First-principles data

When Ti2GaC [R3m, rhombohedral] is calculated with r2SCAN, the lattice constant a is 3.059 Å, the lattice constant c is 20.19 Å, the density is 5.404 g/cm³, the mean distance to the nearest neighbour is 2.284 Å, the shortest distance from Ti to its first shell of neighbours is 2.091 Å and the longest distance from Ti to its first shell of neighbours is 2.118 Å.
When a two-dimensional crystal of ordered In0.5Ga0.5S0.5Se0.5 (strained +1.5% along both in-plane axes) is calculated with PBEsol, the electron affinity is 3.74 eV.
We ran GW (G0W0 from PBEsol) on hcp platinum [P63/mmc, hexagonal] and found that its computed band gap is 0.00 eV. Experimentally, Pt (Fm-3m) has a band gap of 0 eV (a metal, no gap).
When Ca2Au4GaGe3 [P-4m2] (at 2 GPa) is calculated with r2SCAN, the volume is 19.9 Å³/atom.
We ran r²SCAN+D3(BJ) on thallium(I) oxide [R-3m, rhombohedral] (+0.75% [11-20] uniaxial strain) (remark: doubtful) and found that its hole mass (harmonic mean over directions) is 0.267 m_e.
We ran PBEsol on SrRuFeO6 [P-31c, trigonal] ((0001) in-plane biaxial strain of -4.5%, no out-of-plane cell relaxation) (remark: doubtful: two programs disagree under PBEsol) and found that its largest spin moment on one atom is 1.677 μB and its energy relative to the unstrained cell is 59.54 meV/atom.
We ran HSE06 on thortveitite-type indium germanate [C2/m, monoclinic] (-2.4% equibiaxial strain in (100)) and found that its lattice constant a is 6.813 Å, its lattice constant b is 8.634 Å, its lattice constant c is 4.831 Å, its density is 5.809 g/cm³ and its strain normal to the (100) plane is 2.332 %. Experiment gives In2Ge2O7 (C2/m) a = 6.647, b = 8.773, c = 4.918 Å (300 K, X-ray diffraction, on the paper's own axes).
When Bi2Te3-type indium(III) telluride [R-3m, rhombohedral] (+0.75% [11-20] uniaxial strain) is calculated with rVV10, the volume is 32.3 Å³/atom. Experimentally, unstrained In2Te3 (F-43m) has a volume of 35.18 Å³/atom (diffraction).
When ordered Cd0.125Zn0.875Te [R3m, rhombohedral] is calculated with AM05, the computed band gap is 1.04 eV.
When Ba5Pt2Sn [I4/mcm, tetragonal] is calculated with HSE06, the energy of formation is -0.71 eV/atom.
We ran PBEsol on Zn2Gd [Fd-3m, cubic] and found that its volume is 18.5 Å³/atom.
When SrMnP [P4/nmm, tetragonal] (P = 4.5 GPa) is calculated with r2SCAN, the computed band gap is 0.00 eV.